First-principles data

DFT-r2SCAN gives potassium lithium selenide (KLiSe) [P-6m2] a mean atomic volume of 26 A^3/atom. Experimentally, KLiSe (P4/nmm) has a volume of 24.62 Å³/atom (diffraction).
DFT-HSE06 predicts that Ta₂CrIr intermetallic [P4/mmm] (ε_biax = -3.6% in the (001) plane) has a mean atomic volume of 15 A^3/atom.
DFT-r2SCAN gives LiCdPO₄ [I-4] a mean atomic volume of 13 A^3/atom. Experiment gives LiCdPO4 (Pna21) a volume of 11.54 Å³/atom (diffraction).
DFT (LDA) predicts that Ga₂Al₂N₃P [P3m1] (ε_biax = +0.8% in the (0001) plane) has a mean atomic volume of 13 A^3/atom.
MACE-MPA-0 (machine-learned potential) predicts that delafossite LaCuO2 [R-3m] (+1% uniaxial strain along [11-20]) has a mean atomic volume of 18 A^3/atom. As measured, unstrained LaCuO2 (R-3m) has a volume of 18.10 Å³/atom (diffraction).
DFT-PBEsol predicts that hafnium carbide (Hf₂C) [R-3m] (remark: doubtful: two programs disagree under PBEsol) has a mean atomic volume of 16 A^3/atom.
PET-MAD-S 1.6 (machine-learned potential) gives titanium tantalum germanide (Ti₃TaGe₂) [P-3m1] a mean atomic volume of 16 A^3/atom.
DFT-PBEsol gives AuIn [P4/nmm] a mean atomic volume of 21 A^3/atom.
rVV10 predicts that Ir₄S₃OCl₄ [P3m1] has a mean atomic volume of 19 A^3/atom.
DFT-HSE06 predicts that CuHf3N4 [Pm-3m] has a mean atomic volume of 11 A^3/atom.
CHGNet 0.3.0 (machine-learned potential) predicts that Pt₈NiPd intermetallic [P4/m] (ε_biax = +1.6% in the (001) plane) has a mean atomic volume of 15 A^3/atom.
DFT-r2SCAN predicts that Na3ClBr2 [P-3m1] has a mean atomic volume of 25 A^3/atom.